Simulation summary

Formula & Space group & System & experimental value & Method & Remark & Result \\
\hline
monoclinic Ag2CdGeTe2Se2 & No. 5 & +1.5% (100) biaxial strain & - & HSE12 & - & calculated minimum direct band gap 0.960 eV \\
tetragonal Ag2SI4 & No. 87 & - & - & WC & doubtful & directional harmonic mean hole mass ⟨1/mh*⟩⁻¹ 1.039 m_0 \\
monoclinic RuGe2 & No. 12 & uniaxial [100] strain of +0.5% & - & PBEsol & without LO-TO splitting & highest phonon wavenumber at q = 0 (without LO–TO splitting) 330 cm^-1 \\
monoclinic BaSrLa2F10 & No. 5 & - & - & HISS+SOC & - & atomic volume 15.9 Å^3/atom \\
tetragonal V2PtGa & No. 123 & - & - & HSE06 & - & calculated Eg 0.00 eV \\
Zr2CS MAX phase & - & - & volume 15.12 Å³/atom (diffraction) & PET-OMat-S (machine-learned potential) & - & atomic volume 15.5 Å^3/atom \\
MgCd2Zn2O5 & R3m & -1% biaxial strain in the (10-10) plane & - & r²SCAN & without LO-TO splitting & highest phonon wavenumber at q = 0 (without LO–TO splitting) 636 cm^-1 \\
GaOF & R3m & at 6 GPa & - & rVV10 & without LO-TO splitting & highest phonon wavenumber at q = 0 (without LO–TO splitting) 556 cm^-1 \\
hexagonal Ti2S & No. 194 & - & Ti2S (Pnnm): volume 14.72 Å³/atom (diffraction) & rev-vdW-DF2 & - & atomic volume 15.9 Å^3/atom \\
monoclinic Ca2PbBr6 & No. 12 & +1.2% (001) biaxial strain & - & evGW0@PBEsol & - & calculated minimum direct band gap 5.075 eV \\
cubic LiTaIrAl & No. 216 & - & - & SCAN & - & atomic volume 14.1 Å^3/atom \\
tetragonal ScBiO2I2 & No. 99 & - & - & r2SCAN+rVV10 & - & formation enthalpy -2.06 eV atom⁻¹ \\